Calculated properties

Within DFT (r2SCAN), PbAl2O4 (lead aluminate) (Ama2) is found to have a calculated band gap Eg of 4.48 eV.
LiNa2SbSe3 (P212121) was studied in hybrid DFT (HSE06), where its calculated band gap Eg equals 2.73 eV.
Within hybrid DFT (HSE06), Bi2AcLi3 (P-3m1) is found to have a calculated band gap Eg of 0.56 eV.
InBO2 (R-3c) was studied in DD-r²SCANH with spin-orbit coupling, where its calculated band gap Eg equals 2.80 eV.
α-gallia (R-3c) was studied in hybrid DFT (HSE06), where its calculated band gap Eg equals 4.64 eV. Experimentally, Ga2O3 (R-3c) has a band gap of 5.1 eV (α, corundum).
TiGeO4 (I-4m2) was studied in DD-r²SCANH with spin-orbit coupling, where its calculated band gap Eg equals 4.69 eV.
Within hybrid DFT (HSE06), Li2NH (dilithium imide) (P21/m) is found to have a calculated band gap Eg of 4.25 eV.
Within DFT (r2SCAN), SrBaSi4 (P-3m1) (spin polarization neglected) is found to have a calculated band gap Eg of 0.00 eV.
ZrCuKSe3 (Cmcm) was studied in r²SCAN+rVV10, where its calculated band gap Eg equals 0.48 eV. Experiment gives ZrCuKSe3 (Cmcm) a band gap of 0.9 eV (powder, diffuse reflectance).
Within DD-r²SCANH with spin-orbit coupling, double perovskite Ba2ScNbO6 (Fm-3m) is found to have a calculated band gap Eg of 4.96 eV.
Within hybrid DFT (HSE06), Ti4OS7 (P21/m) is found to have a calculated band gap Eg of 0.65 eV.
Within an optimally tuned hybrid with spin-orbit coupling, HBTeO4 (P1) is found to have a calculated band gap Eg of 6.03 eV.
Within DFT (r2SCAN), scandium orthoaluminate perovskite is found to have a calculated band gap Eg of 5.19 eV.
Within hybrid DFT (HSE06), SnSeS (P2/m) is found to have a calculated band gap Eg of 1.48 eV. As measured, SnSeS (alloy, P-3m1) has a band gap of 1.59 eV (nanostructure, diffuse reflectance).
Within hybrid DFT (HSE06), AsSI (arsenic sulfoiodide) (P21/c) is found to have a calculated band gap Eg of 2.58 eV.
Within DD-r²SCANH with spin-orbit coupling, vacancy-ordered double perovskite cesium hexachlorozirconate is found to have a calculated band gap Eg of 6.89 eV. Measurements on Cs2ZrCl6 (Fm-3m) find an optical gap of 4.77 eV (nanostructure, UV-visible absorption onset).
MgAs2P2 (P21/c) was studied in hybrid DFT (HSE06), where its calculated band gap Eg equals 1.09 eV.
Within hybrid DFT (HSE06), BeSrSi (P63/mmc) is found to have a calculated band gap Eg of 0.00 eV.
BaRbTeCl (R3m) was studied in DFT (r2SCAN), where its calculated band gap Eg equals 2.06 eV.
Within hybrid DFT (HSE06), WO2Br2 (tungsten dibromide dioxide) (Cc) is found to have a calculated band gap Eg of 2.07 eV.
Within hybrid DFT (HSE06), GaSiAsS (P-6m2) is found to have a calculated band gap Eg of 1.62 eV.
Within hybrid DFT (HSE06), CdK2P2O7 (C2/c) is found to have a calculated band gap Eg of 5.92 eV.
Within G0W0 with spin-orbit coupling, NaCl-type calcium monotelluride is found to have a calculated band gap Eg of 2.91 eV. When CaTe (Fm-3m) is measured, the optical gap is 4.1 eV.
Within hybrid DFT (HSE06), NaY(PO4)F (C2/m) is found to have a calculated band gap Eg of 7.52 eV.